Pt3Sn2 (Cmcm), Cd substituting for Sn (7-fold site), 1 in 12 by DFT-r2SCAN → a-axis lattice constant 3.817 angstrom, b-axis lattice constant 12.55 angstrom, unit-cell parameter c 7.876 angstrom, mean dopant–neighbour distance over the 7 closest atoms 2.756 angstrom, atomic volume change ΔΩ/Ω$_{0}$ -0.207 %
Ca2RhZn3, (10-10) film, about 9 Å thick (on the ordered crystal's own axes), with Sr for the outermost Ca by DFT-PBEsol → calculated energy band gap 0.00 eV
MnN (Fm-3m) by DFT-r2SCAN (remark: not the ground state) → density of states within about 0.4 eV of the Fermi energy 0.474 states/eV per atom, spin polarization near the Fermi level 14.23 %, maximum atom-resolved spin moment 3.251 Bohr magnetons; vs experiment: MnN (theta-MnN, tetragonally distorted NaCl type, I4/mmm): ordered moment = 3.3 μB (for Mn, 300 K, neutron powder diffraction)
Pd$_{7}$SeTe$_{8}$ (C2/m), middle one of the dopant pairs by DFT-r2SCAN → minimum distance between the two selenium atoms 4.154 angstrom
IrO$_{2}$ (iridium oxide) (P4$_{2}$/mnm), (100) facet, 6.7-Å-thick slab by DFT-PBEsol → average nearest-neighbor distance ⟨d$_{NN}$⟩ 1.951 angstrom, film thickness measured between the outermost atomic centers 6.513 angstrom, shortest interatomic distance 1.947 angstrom
MgHf5N6 (C2/m) by PET-OMAD-S (machine-learned potential) → K$_{0}$ 231 GPa
ordered In$_{0.2}$Ga$_{0.6}$Al$_{0.2}$P (Imm2) by DFT-r2SCAN → lowest q = 0 optical phonon frequency ν$_{opt}$ (minus sign if imaginary) 66.31 cm^-1
ordered Cd$_{0.2}$Hg$_{0.2}$Mg$_{0.5}$Zn$_{0.1}$Se (Pm) by DFT-HSE06 → calculated energy band gap 1.46 eV